How well do first-principles methods describe Dy7Co4InGe12 (P4/m)?

### Lattice constant c
| source | value | notes |
|---|---|---|
| GGA-PBE | 4.207 Å | calculated |
| lab | 4.178 Å | 293 K, diffraction |

### Lattice constant a
| source | value | notes |
|---|---|---|
| GGA-PBE | 10.38 Å | calculated |
| lab | 10.352 Å | 293 K, diffraction |

### Volume
| source | value | notes |
|---|---|---|
| r²SCAN | 18.47 Å³/atom | calculated |
| GGA-PBE | 18.87 Å³/atom | calculated |
| lab | 18.66 Å³/atom | 293 K, diffraction |